Simulation summary

formula & space group & system & method & result & measured \\
\hline
CdMgO2 & R-3m & -1% biaxial strain in the (0001) plane & rev-vdW-DF2 & computed direct band gap 1.835 eV & - \\
CdTlAsSe & R3m & - & PBE0 & computed direct band gap 0.361 eV & - \\
ilmenite-type SnZnO3 & R-3 & - & evGW@r2SCAN & computed direct band gap 4.215 eV & optical gap = 3.7 eV (at an unstated temperature, by optical absorption) \\
AuSr2O2F & R-3m & - & TASK & computed direct band gap 3.827 eV & - \\
hexagonal diamond Si & P6_3/mmc & - & PBEsol & computed direct band gap 0.967 eV & Si (diamond, Fd-3m): smallest direct gap = 3.3 eV (300 K) \\
Ba4Se3Te & I4/mmm & - & r2SCAN+D3(BJ) & computed direct band gap 2.209 eV & - \\
InScN2 & I4_1/amd & at 7.5 GPa & TASK & computed direct band gap 2.880 eV & - \\
Al4InSb4As & R3m & - & MS2 & computed direct band gap 0.278 eV & - \\
Ga2ZnO4 & Cmcm & on the lattice of ZnAl2O4 & HSE06 & computed direct band gap 4.794 eV & - \\
CdSrS2O8 & R-3 & on the lattice of SrMgS2O8 & HSE06 & computed direct band gap 7.089 eV & - \\
TeSe2 & Fdd2 & - & vdW-DF-cx & computed direct band gap 0.725 eV & - \\
Li3H3I2ClBr3 & Cm & +1% biaxial strain in the (001) plane & HSE06 & computed direct band gap 5.265 eV & - \\
LiKSe & P-6m2 & on the lattice of KLiS & GW (G0W0 from HSE06) & computed direct band gap 4.530 eV & - \\
ZnMg3O4 & P-43m & at 8 GPa & DD-r2SCANH & computed direct band gap 6.295 eV & - \\
AlGa2PSb2 & I-4m2 & - & HSE06 & computed direct band gap 1.253 eV & - \\
B5P2AsBi2 & C2 & - & LC-ωPBE & computed direct band gap 6.287 eV & - \\
zinc blende BeS & - & -2% biaxial strain in the (110) plane & DSH & computed direct band gap 7.174 eV & - \\
KMg4Sb3 & R-3m & +1% biaxial strain in the (0001) plane & GW (G0W0 from r2SCAN) & computed direct band gap 1.697 eV & - \\
ZnO & P6_3mc & +1% biaxial strain in the (11-20) plane, other dimensions held & HSE06 & computed direct band gap 2.344 eV; ΔE vs. the undeformed cell 2.362 meV per atom; avg. in-plane stress (+ = tension) 3.108 GPa & unstrained ZnO (wurtzite, P63mc): band gap = 3.2 eV \\
WMo3O12 & P1 & +3% biaxial strain in the (001) plane, other dimensions held & HSE06 & computed direct band gap 2.921 eV; ΔE vs. the undeformed cell 11.42 meV per atom; avg. in-plane stress (+ = tension) 4.584 GPa & - \\
MgK2C2O6 & R-3m & - & HSE06 & computed direct band gap 6.183 eV & - \\
Mg2Ga2S2Se3 & P-3m1 & - & DD-RSH-CAM & computed direct band gap 2.137 eV & - \\
2H-SnS2 & P-3m1 & +4.5% shear strain between [11-20] and [1-100] & rev-vdW-DF2 & computed direct band gap 1.490 eV & unstrained SnS2 (CdI2 type (C6), P-3m1): smallest direct gap = 2.88 eV (direct transition, optical absorption) \\
wurtzite SiGe & P63mc & +2.4% biaxial strain in the (0001) plane, other dimensions held & M08-HX & computed direct band gap 3.016 eV & - \\